Calculated properties

Formula, Symmetry, System, Functional, Calculated band-gap energy [eV], experimental value
AlGaO₃, R3̄, -, RPBE, 3.57, "AlGaO3 (alloy, R-3c): band gap = 6.45 eV (film, XPS energy-loss onset)"
PNbC2, P63mc, at 1 GPa, LDA, 0.00, -
Au₃Rh₃Mn₂, P4̄m2, -, PBE, 0.00, -
In2YAlN4, P3m1, +2.25% biaxial strain in the (0001) plane, HSE06@PBE, 1.53, -
Sn4S5Se3, Pm, Pm order with 54% unlike pairs, HSEsol, 1.30, "SnS1.25Se0.75 (alloy, P-3m1): optical gap = 1.71 eV (300 K, piezoreflectance)"
VTi₂Hf₂N₅, R3̄m, uniaxial strain ε = -1.5% along [112̄0], PBE, 0.00, -
Ga₄TeSe₂S, P3m1, "P3m1-ordered, unlike-pair fraction 12%", HSE06@PBE, 1.05, -
BaB2SnO6, R-3, -, WC, 3.53, -
TiGeO₄, P6₃mc, in the unit cell of TiSnO₄, PBEsol, 3.18, -
AlRuLa₂O₆, I4/m, +1% biaxial (001) strain at constant perpendicular cell length, PBEsol, 0.00, -
FeS, P6₃/mmc, -, PW91, 0.00, "FeS (hexagonal troilite, P-62c): band gap = 0.04 eV"
ordered InCl₀.₅Br₀.₅, -, two-dimensional structure, PBEsol, 2.18, -